DFT results

Calculations on Ca₂Ga₄O₁₈Si₅ (Cccm) with Slack's formula on r²SCAN's elastic constants yield a Slack-model lattice thermal conductivity κL at room temperature of 1.44 W m⁻¹ K⁻¹. Calculations on pyrochlore Lu₂O₇Sn₂ with Slack's formula on r²SCAN's elastic constants yield a Slack-model lattice thermal conductivity κL at room temperature of 9.84 W m⁻¹ K⁻¹. With Slack's formula on r²SCAN+rVV10's elastic constants, we obtain for BeTe₂Zn (I4̄2d) a Slack-model lattice thermal conductivity κL at room temperature of 5.72 W m⁻¹ K⁻¹. Calculations on schiavinatoite (BNbO₄) with Slack's formula on r²SCAN's elastic constants yield a Slack-model lattice thermal conductivity κL at room temperature of 31.4 W m⁻¹ K⁻¹. With Slack's formula on r²SCAN's elastic constants, we obtain for Ag₂GeMgO₄ (I4̄) a Slack-model lattice thermal conductivity κL at room temperature of 0.2 W m⁻¹ K⁻¹. Calculations on Br₆Li₃Sc (C2) with Slack's formula on r²SCAN's elastic constants yield a Slack-model lattice thermal conductivity κL at room temperature of 1.2 W m⁻¹ K⁻¹. With Slack's formula on r²SCAN's elastic constants, we obtain for FHfN (P2₁/c) a Slack-model lattice thermal conductivity κL at room temperature of 3.64 W m⁻¹ K⁻¹. Calculations on In₂O₆SnZn (Ibca) with Slack's formula on r²SCAN's elastic constants yield a Slack-model lattice thermal conductivity κL at room temperature of 2.4 W m⁻¹ K⁻¹. Calculations on O₉Sb₄Zn (P2/c) with Slack's formula on r²SCAN's elastic constants yield a Slack-model lattice thermal conductivity κL at room temperature of 1.9 W m⁻¹ K⁻¹. Calculations on Al₂PSb (I4̄2d) with Slack's formula on r²SCAN+rVV10's elastic constants yield a Slack-model lattice thermal conductivity κL at room temperature of 9.26 W m⁻¹ K⁻¹. Calculations on Gd₂HgO₄ (P3̄m1) with Slack's formula on r²SCAN's elastic constants yield a Slack-model lattice thermal conductivity κL at room temperature of 0.3 W m⁻¹ K⁻¹. Calculations on cubic Mg₂Si with Slack's formula on r²SCAN's elastic constants yield a Slack-model lattice thermal conductivity κL at room temperature of 61.8 W m⁻¹ K⁻¹. In experiments on it, the thermal conductivity is 8 W/(m K) (300 K, lattice part, approximate). With Slack's formula on r²SCAN's elastic constants, we obtain for Mg2SeS (P-4m2) a Slack-model lattice thermal conductivity κL at room temperature of 3.0 W m⁻¹ K⁻¹. With Slack's formula on r²SCAN's elastic constants, we obtain for monazite-type LaO₄V a Slack-model lattice thermal conductivity κL at room temperature of 2.1 W m⁻¹ K⁻¹. With Slack's formula on r²SCAN's elastic constants, we obtain for O₆Si₂Ti (C2/c) a Slack-model lattice thermal conductivity κL at room temperature of 12.3 W m⁻¹ K⁻¹. With Slack's formula on r²SCAN's elastic constants, we obtain for chromatite (CaCrO₄) a Slack-model lattice thermal conductivity κL at room temperature of 2.36 W m⁻¹ K⁻¹. Calculations on Al₃O₇P (R3m) with Slack's formula on r²SCAN's elastic constants yield a Slack-model lattice thermal conductivity κL at room temperature of 18.5 W m⁻¹ K⁻¹. With Slack's formula on r²SCAN's elastic constants, we obtain for Mg₃O₄Zn (Pm3̄m) a Slack-model lattice thermal conductivity κL at room temperature of 39.6 W m⁻¹ K⁻¹. With Slack's formula on r²SCAN's elastic constants, we obtain for SrZr4(AsO4)6 (R-3) a Slack-model lattice thermal conductivity κL at room temperature of 3.6 W m⁻¹ K⁻¹. Calculations on CoMnO₁₂V₄ (C2/m) with Slack's formula on r²SCAN+U's elastic constants yield a Slack-model lattice thermal conductivity κL at room temperature of 3.9 W m⁻¹ K⁻¹. With Slack's formula on r²SCAN's elastic constants, we obtain for Li2MgCdP2 (I-42d) a Slack-model lattice thermal conductivity κL at room temperature of 11.23 W m⁻¹ K⁻¹. Calculations on CoSb3 (Im-3) with Slack's formula on r²SCAN+rVV10's elastic constants yield a Slack-model lattice thermal conductivity κL at room temperature of 11.33 W m⁻¹ K⁻¹. In experiments on it, the thermal conductivity is 0.052 W/(cm K), or 5.2 W/(m K) (skutterudite, 298 K, n-type, undoped). Calculations on Y3InS6 (Pnnm) with Slack's formula on r²SCAN's elastic constants yield a Slack-model lattice thermal conductivity κL at room temperature of 2.3 W m⁻¹ K⁻¹. Calculations on argutite (GeO₂) with Slack's formula on r²SCAN's elastic constants yield a Slack-model lattice thermal conductivity κL at room temperature of 44.2 W m⁻¹ K⁻¹. Experiment gives GeO2 (P42/mnm) a thermal conductivity of 52.9 W/(m K) (film, 1100 nm, along c, 300 K, time-domain thermoreflectance). With Slack's formula on r²SCAN's elastic constants, we obtain for HgCdSeS (R3m) a Slack-model lattice thermal conductivity κL at room temperature of 1.11 W m⁻¹ K⁻¹. With Slack's formula on r²SCAN+rVV10's elastic constants, we obtain for Ag₂GaInSe₂Te₂ (C2) a Slack-model lattice thermal conductivity κL at room temperature of 0.7 W m⁻¹ K⁻¹. With Slack's formula on r²SCAN's elastic constants, we obtain for Al2TeS2 (I41md) a Slack-model lattice thermal conductivity κL at room temperature of 5.34 W m⁻¹ K⁻¹. Calculations on InTe₂Y (R3̄m) with Slack's formula on r²SCAN's elastic constants yield a Slack-model lattice thermal conductivity κL at room temperature of 5.6 W m⁻¹ K⁻¹. Calculations on MoN₄Sc₃ (I4̄3m) with Slack's formula on r²SCAN's elastic constants yield a Slack-model lattice thermal conductivity κL at room temperature of 28.3 W m⁻¹ K⁻¹. Calculations on Cu₃O₆V (Cmc2₁) with Slack's formula on r²SCAN+U's elastic constants yield a Slack-model lattice thermal conductivity κL at room temperature of 2.16 W m⁻¹ K⁻¹. With Slack's formula on r²SCAN's elastic constants, we obtain for BiCuPdSe₃ (P2₁2₁2₁) a Slack-model lattice thermal conductivity κL at room temperature of 0.5 W m⁻¹ K⁻¹. Calculations on Si2Se (Cmcm) with Slack's formula on r²SCAN's elastic constants yield a Slack-model lattice thermal conductivity κL at room temperature of 4.1 W m⁻¹ K⁻¹.